Simulation summary

* scandium niobium oxide ScNbO<sub>4</sub> (C2/m): r2SCAN+D3(BJ)-ATM V/N 14 Å³ per atom
* beta-Ag<sub>2</sub>CdI<sub>4</sub> (I-42m), -1.2% isotropic strain within the (100) plane: hybrid DFT (HSE06) V/N 40 Å³ per atom
* AgZn2GaS4 (I-42m): DFT (PBEsol) V/N 20 Å³ per atom
* gold phosphide AuP<sub>2</sub> (P2<sub>1</sub>/c): PET-MAD-S 1.6 (machine-learned potential) V/N 19 Å³ per atom
* platinum lead germanide Pt<sub>10</sub>PbGe (P-1): DFT (r2SCAN) V/N 16 Å³ per atom
* titanium vanadium germanide TiVGe<sub>4</sub> (F222): HISS V/N 15 Å³ per atom
* Al<sub>5</sub>GaN<sub>4</sub>P<sub>2</sub> (P3m1): PET-MAD-S 1.6 (machine-learned potential) V/N 13 Å³ per atom
* Pt<sub>7</sub>Ni intermetallic (Fm-3m), +2% isotropic strain within the (001) plane: hybrid DFT (HSE06) V/N 15 Å³ per atom
* BiPSc<sub>2</sub> (P6<sub>3</sub>/mmc), 0.5 GPa: HISS V/N 22 Å³ per atom
* tI16-B<sub>2</sub>CO, 2.5 GPa: DFT (r2SCAN) V/N 6 Å³ per atom
* Ba<sub>2</sub>SrNa intermetallic (Pmmm): hybrid DFT (HSE06) (remark: doubtful: it relaxed to a cell whose proportions differ from the given one's by over 8%) V/N 59 Å³ per atom
* PdAuPtSn<sub>2</sub> intermetallic (P3m1): PET-OMat-S (machine-learned potential) V/N 20 Å³ per atom
* InGa3BBi5 (R3m): HSE03 V/N 31 Å³ per atom
* alpha-BeO, +1% uniaxial strain parallel to [11-20]: DFT (r2SCAN) V/N 7 Å³ per atom; vs measured: unstrained BeO (P63mc): volume 6.90 Å³/atom (diffraction)
* CdPbSe<sub>2</sub>Te<sub>2</sub>Zn<sub>2</sub> (Cm): DFT (r2SCAN) (remark: doubtful: this method may have relaxed the cell to another structure than the given one) V/N 29 Å³ per atom
* Cl<sub>4</sub>CsH<sub>2</sub>Rb (I422): DFT (PBEsol) V/N 28 Å³ per atom
* HfMoN2 (Pmmn): PET-OMat-S (machine-learned potential) V/N 11 Å³ per atom
* Nb<sub>3</sub>Mo<sub>3</sub>AgAl intermetallic (Pmm2): DFT (PBEsol) V/N 16 Å³ per atom
* gold cadmium tin sulfide Au<sub>2</sub>CdSnS<sub>4</sub> (I-42m): HISS V/N 24 Å³ per atom
* magnesium iridium antimonide Mg<sub>2</sub>Ir<sub>3</sub>Sb (P-3m1): hybrid DFT (HSE06) V/N 15 Å³ per atom
* barium ruthenium arsenide BaRuAs (P4/nmm): WC (remark: doubtful: it relaxed to a cell whose proportions differ from the given one's by over 8%) V/N 26 Å³ per atom
* MgAlInS4 (P222): DFT (r2SCAN) V/N 24 Å³ per atom
* AsGa<sub>4</sub>P<sub>2</sub>Sb (P3m1): PET-OMat-S (machine-learned potential) V/N 24 Å³ per atom
* S<sub>4</sub>SeSn<sub>5</sub> (I4/mmm): DFT (PBEsol) V/N 24 Å³ per atom